Task: estimate the DSH result for InBa3Se4Cl in I4/mcm.
Answer: calculated widest gap in the density of states around EF 3.987 eV and calculated electronic gap between occupied and empty levels 3.987 eV

Task: estimate the DFT (r2SCAN) result for a neutral silicon-on-hafnium antisite defect (Si_Hf) in HfSi2O6 in C2/c (supercell of 36 atoms).
Answer: calculated widest gap in the density of states around EF 5.770 eV and calculated electronic gap between occupied and empty levels 5.770 eV

Task: estimate the hybrid DFT (HSE06) result for TiSn3S8 in C2/m.
Answer: calculated widest gap in the density of states around EF 0.841 eV and calculated electronic gap between occupied and empty levels 0.841 eV

Q: What does PBEsol0 give for Al5GaP3As3 in Pm?
A: The calculated widest gap in the density of states around EF is 2.661 eV and the calculated electronic gap between occupied and empty levels is 2.661 eV.

Q: What does hybrid DFT (HSE06) give for a neutral K vacancy (site 2 of 2) in K4Ag2SbBi in Amm2 (32-atom cell)?
A: The calculated widest gap in the density of states around EF is 1.323 eV, the calculated electronic gap between occupied and empty levels is 0.000 eV and the maximum local spin moment is 0.155 Bohr magnetons.

Task: estimate the hybrid DFT (HSE06) result for germanium incorporated on the vanadium sublattice (Ge_V) in VAlO4 in F-43m (1 of 4 replaced) (remark: doubtful: the run may have ended in a false, metastable or unconverged electronic or spin state).
Answer: calculated widest gap in the density of states around EF 4.233 eV and calculated electronic gap between occupied and empty levels 0.354 eV

Task: estimate the TPSSh result for CsAsH2 in Cm.
Answer: calculated widest gap in the density of states around EF 2.625 eV and calculated electronic gap between occupied and empty levels 2.625 eV

Q: What does GW (G0W0 from r2SCAN) give for the neutral magnesium vacancy (V_Mg) (next to 1 S and 3 Te) in Mg2STe in R3m (supercell of 64 atoms)?
A: The calculated widest gap in the density of states around EF is 1.466 eV and the calculated electronic gap between occupied and empty levels is 1.148 eV.

Q: What does DD-RSH-CAM give for BeP2 in C2/c?
A: The calculated widest gap in the density of states around EF is 1.571 eV and the calculated electronic gap between occupied and empty levels is 1.571 eV.

Task: estimate the hybrid DFT (HSE06) result for a neutral hafnium-on-magnesium antisite defect (Hf_Mg) in HfMgO3 in R-3 (supercell of 40 atoms).
Answer: calculated widest gap in the density of states around EF 5.539 eV and calculated electronic gap between occupied and empty levels 0.902 eV

Q: What does SCAN0 give for Cs6Fe2O5 in Cm?
A: The calculated widest gap in the density of states around EF is 3.814 eV, the calculated electronic gap between occupied and empty levels is 3.814 eV and the maximum local spin moment is 3.585 Bohr magnetons.

Task: estimate the hybrid DFT (HSE06) result for chlorine incorporated on the germanium sublattice (Cl_Ge) in B20 RuGe in P213 (1 of 16 replaced) (remark: doubtful: a hybrid seldom loses a moment, so this one has probably kept a false state from its start).
Answer: calculated widest gap in the density of states around EF 0.372 eV, calculated electronic gap between occupied and empty levels 0.000 eV, cell spin magnetic moment 0.000 Bohr magnetons and maximum local spin moment 0.000 Bohr magnetons
Experimentally, undoped RuGe (B20 cubic, P213) has a band gap of 0.15 eV (ceramic, electrical resistivity).

Task: estimate the LC-ωPBE result for Zn4Cd3S4Se3 in R3m.
Answer: calculated widest gap in the density of states around EF 6.755 eV and calculated electronic gap between occupied and empty levels 6.755 eV

Task: estimate the r2SCANh result for niobium incorporated on the tin sublattice (Nb_Sn) (site 2 of 2) in SnSiGe2 in Pmc21 (1 of 8 replaced).
Answer: calculated widest gap in the density of states around EF 0.255 eV, calculated electronic gap between occupied and empty levels 0.255 eV, cell spin magnetic moment 1 Bohr magnetons and maximum local spin moment 0.858 Bohr magnetons

Task: estimate the DD-RSH-CAM+SOC result for Lu4Ca3O9 in R3.
Answer: calculated widest gap in the density of states around EF 6.917 eV and calculated electronic gap between occupied and empty levels 6.917 eV

Task: estimate the hybrid DFT (HSE06) result for phosphorus incorporated on the selenium sublattice (P_Se) (next to 4 Cd) in Zn3Cd3Se2Te4 in Pm (1 of 4 replaced).
Answer: calculated widest gap in the density of states around EF 1.548 eV and calculated electronic gap between occupied and empty levels 0.000 eV